Calculations on ScAlN2 in C2/m (+0.8% biaxial strain in the (010) plane) with B3LYP yield a computed VBM–CBM gap of 2.39 eV. With DFT-LDA, we obtain for MnFe2 in C2/m (+1.5% biaxial strain in the (001) plane) a density of states N(E) averaged over approximately E_F ± 0.4 eV of 1.349 states/eV per atom and a largest single-site spin moment (m_max) of 1.128 μB. Calculations on PdFe in #123 (on the lattice of NiFe) with CHGNet 0.3.0 (machine-learned potential) (remark: without LO-TO splitting) yield a highest Γ-point phonon frequency of 354 cm⁻¹. Calculations on 3R-MoSe2 in #160 (+2% biaxial strain in the (0001) plane) with GFN1-xTB (tight binding) yield an elastic strain energy of 7.657 meV/atom and an average in-plane stress (tensile positive) of 2.937 GPa. With rSCAN, we obtain for TiTa2N3 in I4/mmm an enthalpy of formation of -1.37 eV per atom. Calculations on MnS in R-3m with DFT-LDA yield a largest single-site spin moment (m_max) of 3.835 μB. Experiment gives MnS (α, Fm-3m) an ordered moment of 5 μB (for Mn, 4.2 K). With PET-OMAD-S (machine-learned potential), we obtain for geikielite (MgTiO3) in R-3 (+1% biaxial strain in the (0001) plane) a volume per atom of 10.3 Å³/atom. Experimentally, unstrained MgTiO3 (R-3) has a volume of 10.26 Å³/atom (diffraction). With PBE+U, we obtain for MnAsO2F2 in #15 a volume per atom of 13.2 Å³/atom. With WC, we obtain for ordered In0.5Ga0.5Sb in #156 (-1% biaxial strain in the (0001) plane) (remark: without LO-TO splitting) a highest Γ-point phonon frequency of 212 cm⁻¹. Calculations on VRu in #221 (on the lattice of VFe) with PET-OMat-S (machine-learned potential) yield a bulk modulus B_0 of 428 GPa. Calculations on Fe5Ni3 in C222 (+2% biaxial strain in the (001) plane) with DFT (PBEsol) yield a computed VBM–CBM gap of 0.00 eV. Calculations on ordered In0.5Al0.5N in #122 with PET-OMAD-S+D3(BJ) (machine-learned potential) yield a volume per atom of 12.5 Å³/atom. Calculations on ordered Ge0.625Si0.375 in #156 (at 6 GPa) with DFT (PBE) (remark: without LO-TO splitting) yield a highest Γ-point phonon frequency of 496 cm⁻¹. Calculations on TaZrSi2 in #166 with MACE-MPA-0 (machine-learned potential) yield an elastic modulus C44 of 134.9 GPa, a Voigt-Reuss-Hill Poisson ratio ν_VRH of 0.250, a polycrystalline longitudinal elastic wave velocity v_l of 5.506 km/s, a shear sound speed (polycrystalline) of 3.181 km/s and a Debye temperature Θ_D from the average sound velocity of 401.7 K. Calculations on AuSn8Sb in #21 (+4.5% biaxial strain in the (100) plane) with r2SCAN+rVV10 (remark: doubtful) yield a density of states N(E) averaged over approximately E_F ± 0.2 eV of 0.518 states/eV per atom. Calculations on Ta3NiSi4 in #6 with DFT (PBEsol) yield an enthalpy of formation of -0.40 eV per atom. Calculations on Zr6CoAlSb in P-62c with MACE-MPA-0 (machine-learned potential) (remark: doubtful: it relaxed to a cell whose proportions differ from the given one's by over 8%) yield a volume per atom of 20.6 Å³/atom. With r2SCAN meta-GGA, we obtain for ordered Ge0.25Sn0.75O2 in #149 (remark: doubtful) a direction-averaged hole mass m_h (harmonic mean) of 4.710 mₑ. Calculations on PbSiC2 in #156 (-1% biaxial strain in the (0001) plane) with HSE06@PBE yield a computed direct gap E_g,dir of 1.311 eV. With DFT (PBEsol), we obtain for Sn2HfTiO6 in #107 (on the lattice of Pb2HfTiO6) an average nearest-neighbor distance of 2.022 Å and a ⟨d⟩ from the Sn site to its 8 NNs of 2.650 Å. With DFT (PBEsol), we obtain for Na3AgH4O4 in #8 (-2.25% uniaxial strain along [010], other dimensions held) (remark: doubtful) a direction-averaged hole mass m_h (harmonic mean) of 2.551 mₑ. With DFT (PBE), we obtain for K3CrF7 in #127 (spins alternating (100) planes) a total magnetic moment per atom of 0.00 μB/atom. With SevenNet-l3i5 (machine-learned potential), we obtain for InGaZnO4 in #160 a lowest zone-centre optic mode frequency (negative when imaginary) of 84.81 cm⁻¹. Calculations on Na3Li3P2 in P3m1 with PET-MAD-S 1.6 (machine-learned potential) yield an enthalpy of formation of -0.57 eV per atom.